Simulation summary

Calculations on LiAlBr4 (space group Cmmm) with PBE+D3(BJ) yield a density of 3.989 g/cc, a mean nearest-neighbour (NN) spacing of 2.507 Å, a unit-cell parameter a of 8.381 Å, a b-axis length of 9.359 Å, a lattice parameter c of 3.753 Å and an average distance from the Li site to its 4 nearest neighbors of 2.551 Å. With DFT-PBEsol, we obtain for OsCoNiSi6 (space group P3m1) a density of 6.486 g/cc, a mean nearest-neighbour (NN) spacing of 2.319 Å, a unit-cell parameter a of 3.838 Å, a lattice parameter c of 9.562 Å and an average distance from the Os site to its 8 nearest neighbors of 2.440 Å. With DFT-PBE, we obtain for pyrite-type RhTe2 a density of 8.551 g/cc, a mean nearest-neighbour (NN) spacing of 2.695 Å, a unit-cell parameter a of 6.528 Å and an average distance from the Rh site to its 6 nearest neighbors of 2.695 Å. Experimentally, it has a density of 8.89 g/cm³ (pyrite, polycrystal, X-ray density from lattice parameter) and a = 6.441 Å (pyrite, low-temperature form). Calculations on D022 TaAl3 with DFT (LDA) yield a density of 7.135 g/cc, a mean nearest-neighbour (NN) spacing of 2.686 Å, a unit-cell parameter a of 3.799 Å, a lattice parameter c of 8.446 Å and an average distance from the Ta site to its 12 nearest neighbors of 2.789 Å. Experimentally, it has a density of 7.02 g/cm³ (298 K) and a = 3.841, c = 8.54 Å. Calculations on Hf3TiN2 (space group Cc) with DFT-PBE yield a density of 11.48 g/cc, a mean nearest-neighbour (NN) spacing of 2.171 Å, a unit-cell parameter a of 6.387 Å, a b-axis length of 10.73 Å, a lattice parameter c of 6.063 Å and an angle β between the conventional lattice vectors a and c of 121.7 degrees. Calculations on Ca2ScVO6 (space group P21/c) with DFT-PBE yield a density of 3.811 g/cc, a mean nearest-neighbour (NN) spacing of 1.998 Å, a unit-cell parameter a of 7.789 Å, a b-axis length of 5.435 Å, a lattice parameter c of 5.600 Å and an angle β between the conventional lattice vectors a and c of 90.51 degrees. With DFT-PBEsol, we obtain for TiNb5CN5 (space group P4mm) a density of 7.902 g/cc, a mean nearest-neighbour (NN) spacing of 2.156 Å, a unit-cell parameter a of 3.085 Å, a lattice parameter c of 13.12 Å and an average distance from the Ti site to its 6 nearest neighbors of 2.159 Å. With DFT-PBEsol, we obtain for EuNiPdAl9 (space group P-6m2) a density of 4.360 g/cc, a mean nearest-neighbour (NN) spacing of 2.534 Å, a unit-cell parameter a of 7.979 Å, a lattice parameter c of 3.868 Å and an average distance from the Ni site to its 3 nearest neighbors of 2.244 Å. With DFT-PBEsol, we obtain for Ti7CrN8 (space group P-3m1) a density of 5.490 g/cc, a mean nearest-neighbour (NN) spacing of 2.106 Å, a unit-cell parameter a of 5.810 Å, a lattice parameter c of 5.163 Å and an average distance from the Ti site to its 6 nearest neighbors of 2.120 Å. Calculations on NbSnSe3Te (space group P3m1) with rVV10 yield a density of 6.149 g/cc, a mean nearest-neighbour (NN) spacing of 2.769 Å, a unit-cell parameter a of 3.760 Å, a lattice parameter c of 12.71 Å and an average distance from the Sn site to its 6 nearest neighbors of 2.807 Å. With DFT-PBEsol, we obtain for InGa2Sb3 (space group I-4m2) a density of 5.615 g/cc, a mean nearest-neighbour (NN) spacing of 2.686 Å, a unit-cell parameter a of 4.421 Å, a lattice parameter c of 18.75 Å and an average distance from the Sb site to its 4 nearest neighbors of 2.708 Å. Calculations on P2FeGaO6 (space group R3m) with DFT-PBEsol yield a density of 3.724 g/cc, a mean nearest-neighbour (NN) spacing of 1.701 Å, a unit-cell parameter a of 5.395 Å, a lattice parameter c of 15.04 Å and an average distance from the P site to its 3 nearest neighbors of 1.654 Å. With DFT-r2SCAN, we obtain for BaSrZr2O6 (space group Fm-3m) a density of 5.734 g/cc, a mean nearest-neighbour (NN) spacing of 2.262 Å, a unit-cell parameter a of 8.354 Å and an average distance from the Sr site to its 12 nearest neighbors of 2.954 Å. Calculations on InAlO3 (space group Cm) with DFT-PBEsol yield a density of 5.689 g/cc, a mean nearest-neighbour (NN) spacing of 1.896 Å, a unit-cell parameter a of 12.05 Å, a b-axis length of 3.133 Å, a lattice parameter c of 5.906 Å and an angle β between the conventional lattice vectors a and c of 96.25 degrees. Calculations on TeSeMoO9 (space group Amm2) with DFT-PBE yield a density of 4.613 g/cc, a mean nearest-neighbour (NN) spacing of 1.860 Å, a unit-cell parameter a of 3.794 Å, a b-axis length of 5.322 Å, a lattice parameter c of 15.92 Å and an average distance from the Se site to its 4 nearest neighbors of 1.813 Å. Calculations on Sc5AlN6 (space group P31m) with DFT-PBE yield a density of 3.579 g/cc, a mean nearest-neighbour (NN) spacing of 2.061 Å, a unit-cell parameter a of 6.321 Å, a lattice parameter c of 4.503 Å and an average distance from the Sc site to its 4 nearest neighbors of 2.156 Å. Calculations on KBiZr2O6 (space group P4/mmm) with DFT-PBE yield a density of 6.086 g/cc, a mean nearest-neighbour (NN) spacing of 2.239 Å, a unit-cell parameter a of 4.155 Å, a lattice parameter c of 8.321 Å and an average distance from the Bi site to its 12 nearest neighbors of 2.817 Å. Calculations on NbTaN2 (space group P-3m1) with DFT-PBE yield a density of 11.48 g/cc, a mean nearest-neighbour (NN) spacing of 2.233 Å, a unit-cell parameter a of 2.927 Å, a lattice parameter c of 5.886 Å and an average distance from the Nb site to its 6 nearest neighbors of 2.258 Å. Calculations on ZrO2 (space group Pbcn) with DFT-r2SCAN yield a density of 5.474 g/cc, a mean nearest-neighbour (NN) spacing of 2.046 Å, a unit-cell parameter a of 4.999 Å, a b-axis length of 5.718 Å, a lattice parameter c of 5.231 Å and an average distance from the Zr site to its 6 nearest neighbors of 2.115 Å. In the lab, ZrO2 (monoclinic baddeleyite, P21/c) shows a density of 5850 kg/m³ (298 K). Calculations on Ti3Hf (space group P63/mmc) with DFT-r2SCAN yield a density of 7.204 g/cc, a mean nearest-neighbour (NN) spacing of 2.918 Å, a unit-cell parameter a of 6.024 Å, a lattice parameter c of 4.725 Å and an average distance from the Hf site to its 12 nearest neighbors of 2.989 Å. With DFT-PBE, we obtain for Y2NiSiO6 (space group P4/mmm) a density of 5.783 g/cc, a mean nearest-neighbour (NN) spacing of 1.945 Å, a unit-cell parameter a of 3.692 Å, a lattice parameter c of 7.596 Å and an average distance from the Y site to its 12 nearest neighbors of 2.645 Å. Calculations on Zn2ZrGeO6 (space group R3) with DFT-PBEsol yield a density of 6.116 g/cc, a mean nearest-neighbour (NN) spacing of 1.938 Å, a unit-cell parameter a of 5.151 Å, a lattice parameter c of 13.85 Å and an average distance from the Zr site to its 6 nearest neighbors of 2.097 Å. Calculations on Sr2ZrTiO6 (space group Fm-3m) (ε_[001] = -2%, uniaxial) with DFT-r2SCAN yield a density of 5.269 g/cc, a mean nearest-neighbour (NN) spacing of 2.130 Å, a shortest Ti nearest-neighbour distance of 1.912 Å, a distance from titanium to the furthest atom in its first coordination sphere of 1.967 Å and an average lateral strain of 0.438 %. Calculations on Hg3ZnSSe3 (space group R3m) with DFT-PBE yield a density of 6.999 g/cc, a mean nearest-neighbour (NN) spacing of 2.517 Å, a unit-cell parameter a of 8.576 Å, a lattice parameter c of 10.46 Å and an average distance from the Hg site to its 4 nearest neighbors of 2.677 Å. With DFT-PBEsol, we obtain for B2 ScAg (space group Pm-3m) a density of 6.557 g/cc, a mean nearest-neighbour (NN) spacing of 2.929 Å, a unit-cell parameter a of 3.382 Å and an average distance from the Sc site to its 8 nearest neighbors of 2.929 Å. Experiment gives it a = 3.412 Å (experimental lattice constant quoted from earlier work). With DFT-r2SCAN, we obtain for A15 Ta3Si (space group Pm-3n) a density of 14.31 g/cc, a mean nearest-neighbour (NN) spacing of 2.624 Å, a unit-cell parameter a of 5.098 Å and an average distance from the Ta site to its 14 nearest neighbors of 2.962 Å. As measured, Ta3Si (PTi3 type, P42/n) has a density of 14.11 g/cm³. Calculations on Zr2S3Te (space group R-3m) with DFT-PBEsol yield a density of 4.625 g/cc, a mean nearest-neighbour (NN) spacing of 2.607 Å, a unit-cell parameter a of 7.562 Å, a lattice parameter c of 17.67 Å and an average distance from the Zr site to its 6 nearest neighbors of 2.636 Å. Calculations on TiSnO4 (space group R-3m) with DFT-PBEsol yield a density of 6.339 g/cc, a mean nearest-neighbour (NN) spacing of 2.117 Å, a unit-cell parameter a of 3.427 Å, a lattice parameter c of 17.82 Å and an average distance from the Sn site to its 8 nearest neighbors of 2.177 Å. Calculations on LaNbO3 (space group Pm-3m) with DFT-r2SCAN yield a density of 6.995 g/cc, a mean nearest-neighbour (NN) spacing of 2.193 Å, a unit-cell parameter a of 4.050 Å and an average distance from the La site to its 12 nearest neighbors of 2.864 Å. Experiment gives it a = 4.02 Å (cubic, powder, slight oxygen excess, Debye-Scherrer X-ray diffraction). Calculations on Cu12As4S13 tennantite ((001)-plane biaxial strain: -1%) with DFT-PBEsol yield a density of 4.872 g/cc, a mean nearest-neighbour (NN) spacing of 2.225 Å, a shortest Cu nearest-neighbour distance of 2.198 Å, a distance from copper to the furthest atom in its first coordination sphere of 2.259 Å and a lattice strain Δd/d0 of the (001) planes of 1.413 %. Experimentally, unstrained Cu12As4S13 (tetrahedrite, I-43m) has a density of 4.642 g/cm³ (298 K, X-ray diffraction). Calculations on As2Se3 (space group R-3m) with PBE+D3(BJ) yield a density of 5.739 g/cc, a mean nearest-neighbour (NN) spacing of 2.658 Å, a unit-cell parameter a of 3.772 Å, a lattice parameter c of 27.25 Å and an average distance from the As site to its 6 nearest neighbors of 2.706 Å. Experimentally, As2Se3 (amorphous) has a density of 4.6 g/cm³. Calculations on Hf3NbO8 (space group Pm-3m) (-3% biaxial strain in the (001) plane) with DFT-r2SCAN yield a density of 10.39 g/cc, a mean nearest-neighbour (NN) spacing of 2.139 Å, a shortest Hf nearest-neighbour distance of 2.142 Å, a distance from hafnium to the furthest atom in its first coordination sphere of 2.147 Å and a lattice strain Δd/d0 of the (001) planes of 1.508 %.